Simulation summary

- AsIn3Sb2 (space group No. 156), +1.5% biaxial strain in the (0001) plane: PBEsol E(ε) − E(0) 4.117 meV atom⁻¹, half-trace of the in-plane stress tensor (compression negative) 1.324 GPa
- MgSiO3 (space group C2/m): r2SCAN electron effective mass 0.40 m_0
- 3C-SiC (space group F-43m): PET-OMat-S (machine-learned potential) energy relative to the P63mc (form 1) phase -5.62 meV atom⁻¹
- AsMnRu (space group No. 189), at 6 GPa: r2SCAN density of electronic states g(E) within roughly 0.2 eV on either side of the Fermi level 0.279 states/eV per atom, spin polarisation in the vicinity of the Fermi level -56.53 %, largest single-site spin moment (m_max) 3.716 μ_B
- Ge2S2SeTe, atomically thin sheet, +0.8% biaxial strain in its plane: PBE density of electronic states g(E) within roughly 0.2 eV on either side of the Fermi level 0.321 states/eV per atom, E(ε) − E(0) 1.266 meV atom⁻¹, mean normal membrane stress (tension positive) 0.704 N/m
- Si4Ti3Zr (space group No. 6), -3% uniaxial strain along [010]: PBEsol density of electronic states g(E) within roughly 0.2 eV on either side of the Fermi level 0.335 states/eV per atom
- Cs5Cl3Br2 (space group Cmmm), +2% uniaxial strain along [010]: PBE0@PBE calculated VBM–CBM gap 6.77 eV
- Cd2SeS (space group Ima2): SevenNet-0 (machine-learned potential) volume per atom 28.1 A^3/atom
- FeMnNiPt (space group No. 47), +1.5% biaxial strain in the (001) plane: PBE net magnetic moment μ 1.80 μB/atom
- NiSi2Zr (space group No. 31): PBE density ρ 5.906 g cm⁻³, mean nearest-neighbour (NN) spacing 2.467 Å, lattice parameter a 3.881 Å, lattice parameter b 5.714 Å, lattice parameter c 5.226 Å, mean bond length between the Zr site and its 16 nearest neighbours 3.046 Å
- TaW2 (space group No. 69), +2.4% biaxial strain in the (001) plane, other dimensions held: PBE (remark: without LO-TO splitting) highest-frequency Γ mode without LO–TO splitting 175 cm⁻¹
- Mg2HgSeTe2 (space group I-4m2), on the lattice of Cd2HgSeTe2: PBEsol lowest q = 0 optical phonon frequency ν_opt (minus sign if imaginary) 30.55 cm⁻¹
- C5NbSi4 (space group No. 156): PBEsol formation enthalpy -0.09 eV/atom
- Ga2In4SSe5, atomically thin sheet, +0.75% biaxial strain in its plane: PBE0@PBE (remark: doubtful) valence band maximum below the vacuum level 6.77 eV
- CaO4Zn3 (space group No. 156): MACE-MPA-0 (machine-learned potential) volume per atom 13.8 A^3/atom
- MoNTi (space group No. 156): PBEsol formation enthalpy -1.00 eV/atom
- NbSe2, sheet, +2.4% biaxial strain in its plane: LDA density of electronic states g(E) within roughly 0.2 eV on either side of the Fermi level 0.900 states/eV per atom, E(ε) − E(0) 13.91 meV atom⁻¹, mean normal membrane stress (tension positive) 2.935 N/m
- silicon dicarbide (space group No. 164), +0.5% biaxial strain in the (0001) plane: PBEsol lowest q = 0 optical phonon frequency ν_opt (minus sign if imaginary) 199.2 cm⁻¹
- zinc-blende cadmium sulfide, +0.75% biaxial strain in the (111) plane: PBEsol E(ε) − E(0) 0.646 meV atom⁻¹, half-trace of the in-plane stress tensor (compression negative) 0.754 GPa
- BiCl2CuTe (space group No. 63): optB88-vdW (remark: doubtful) hole effective mass (harmonic mean over directions) 1.226 m_0
- Hg2STe (space group No. 156): PBE volume per atom 32.2 A^3/atom
- SnHfO4 (space group Cmmm): r2SCAN volume per atom 12.3 A^3/atom
- 1T-nickel ditelluride, -1% uniaxial strain along [0001]: PBE+D3(BJ) (remark: without LO-TO splitting) highest-frequency Γ mode without LO–TO splitting 223 cm⁻¹
- rock-salt zirconium nitride (space group No. 225): PBE volume per atom 12.1 A^3/atom; vs observed: volume = 11.99 Å³/atom (diffraction)